{"compound": "In2AlN2As", "space_group": "Pm", "system": "+1.6% biaxial strain in the (010) plane", "method": "GGA-PBEsol", "density of states within about 0.4 eV of the Fermi level [states/eV per atom]": 0.158, "energy relative to the unstrained cell [meV/atom]": 4.376, "mean in-plane stress, positive in tension [GPa]": 2.162}
{"compound": "ordered Sn0.5Si0.5O2", "space_group": "Cmmm, no. 65", "system": "+0.8% biaxial strain in the (100) plane", "method": "DFT-LDA", "remark": "without LO-TO splitting", "highest zone-center phonon [cm⁻¹]": 834}
{"compound": "Y166", "space_group": "P6/mmm, no. 191", "method": "SevenNet-l3i5 (machine-learned potential)", "volume [Å³ per atom]": 18}
{"compound": "boron nitride", "space_group": "P-6m2, no. 187", "system": "+1% uniaxial strain along [11-20], other dimensions held", "method": "GFN1-xTB (tight binding)", "theoretical band gap [eV]": 3.9, "experiment": "unstrained BN (P-6m2): optical gap 6.04 eV (deep-UV cryogenic micro-photoluminescence of the exciton)"}
{"compound": "Sn3ZrS8", "space_group": "R-3m, no. 166", "system": "+1.5% biaxial strain in the (0001) plane, other dimensions held", "method": "HSE06@PBE", "theoretical band gap [eV]": 1.5}
{"compound": "Ga5BAs6", "space_group": "P3m1, no. 156", "system": "-1.5% biaxial strain in the (10-10) plane", "method": "GGA-PBEsol", "remark": "doubtful", "energy relative to the unstrained cell [meV/atom]": 4.715}
{"compound": "GaAlO3", "space_group": "R3m", "method": "DFT-LDA", "hole mass (harmonic mean over directions) [m_e]": 1.222}
{"compound": "Y4PdGe8", "space_group": "Pmm2", "system": "at 5 GPa", "method": "GGA-PBEsol", "lattice constant a [Å]": 3.901, "lattice constant b [Å]": 3.987, "lattice constant c [Å]": 15.91, "density [g/cm³]": 7.001, "mean distance to the nearest neighbour [Å]": 2.658, "mean distance from the Y site to its first shell of neighbours [Å]": 2.971}
{"compound": "TaBiSr2O6", "space_group": "Amm2, no. 38", "method": "r²SCAN+rVV10", "volume [Å³ per atom]": 22}
{"compound": "SnHfSr2O6", "space_group": "I4/m, no. 87", "method": "GGA-PBEsol", "electron effective mass [electron masses]": 0.38}
{"compound": "ε-SnAg3", "system": "+1.2% biaxial strain in the (001) plane", "method": "MACE-MPA-0 (machine-learned potential)", "volume [Å³ per atom]": 20, "experiment": "unstrained SnAg3 (Pmmn): volume 18.49 Å³/atom (diffraction)"}
{"compound": "CuMg", "space_group": "Pm-3m", "system": "+2.25% shear strain between [001] and [110]", "method": "r2SCAN meta-GGA", "density of states within about 0.2 eV of the Fermi level [states/eV per atom]": 0.276, "mean Fermi velocity [10⁵ m/s]": 12.07, "energy relative to the unstrained cell [meV/atom]": 1.368, "shear stress [GPa]": 1.414}